Simulation summary

| crystal | symmetry | method | remark | mean atomic volume [Å^3/atom] | measured |
|---|---|---|---|---|---|
| tetragonal Ni-In compound NiIn2 | I4/mcm | SevenNet-0 (machine-learned potential) | - | 20 | - |
| rhombohedral Sb2SeTe2 | R3m | optB88-vdW | - | 32 | Sb2SeTe2 (R-3m): volume 30.32 Å³/atom (302 K, diffraction) |
| monoclinic mercury indium gallium selenide Hg2InGa3Se8 | C2 | PET-OMat-S (machine-learned potential) | - | 28 | - |
| tetragonal In | I4/mmm | AM05 | - | 26 | volume 26.14 Å³/atom (diffraction) |
| monoclinic manganese vanadium indium boride Mn3VIn2B4 | Cm | GGA-PBE | doubtful | 11 | - |
| tetragonal ordered Hf0.5Ti0.5O2 | I41/amd | GGA-PBEsol | - | 12 | - |
| monoclinic Ni5Pd3Ag2Cu2In4 | Cm | GGA-PBEsol | - | 14 | - |
| monoclinic rhodium telluride Rh3Te4 | C2/m | GGA-PBEsol | - | 21 | - |
| hexagonal TiGeO4 | P63mc | DFT-LDA | - | 22 | - |
| monoclinic In2Ge2O7 | - | PET-OMat-S (machine-learned potential) | - | 13 | volume 12.73 Å³/atom (300 K, diffraction) |
| monoclinic Ga2Al2AsSb3 | Cm | PET-OMat-S (machine-learned potential) | - | 28 | - |
| rhombohedral W-Co-Ir compound W2Co3Ir | R-3m | PET-OMat-S (machine-learned potential) | - | 13 | - |
| orthorhombic FeTeS | Pmn21 | PET-OMat-S (machine-learned potential) | - | 17 | - |
| triclinic CaMgGe4O10 | P1 | GGA-PBEsol | - | 11 | - |
| trigonal HfSSe | P3m1 | PBE+D3(BJ) | - | 23 | - |
| tetragonal Hf-Mn-Co compound Hf2MnCo | P4/mmm | GGA-PBEsol | - | 15 | - |
| monoclinic In4Ga3BAl2Sb10 | C2 | r²SCAN | - | 30 | - |
| Ta2WMoAl12 | Pmmm | EAM (force field) | - | 17 | - |
| HfSi2N4 | R3m | AM05 | - | 10 | - |
| MgSnAs2 | R3m | PET-OMat-S (machine-learned potential) | - | 29 | - |
| IrPtSi2 | Pmn21 | PET-MAD-S 1.6 (machine-learned potential) | - | 15 | - |
| L21 ScAu2In | - | r²SCAN | - | 19 | volume 18.73 Å³/atom (diffraction) |
| rhombohedral YbTlSSe | R3m | PET-OMat-S (machine-learned potential) | doubtful: it relaxed to a cell whose proportions differ from the given one's by over 8% | 27 | - |
| tetragonal potassium bismuth fluoride KBiF6 | P42/mcm | GGA-PBE | - | 19 | KBiF6 (P-4c2): volume 17.33 Å³/atom (diffraction) |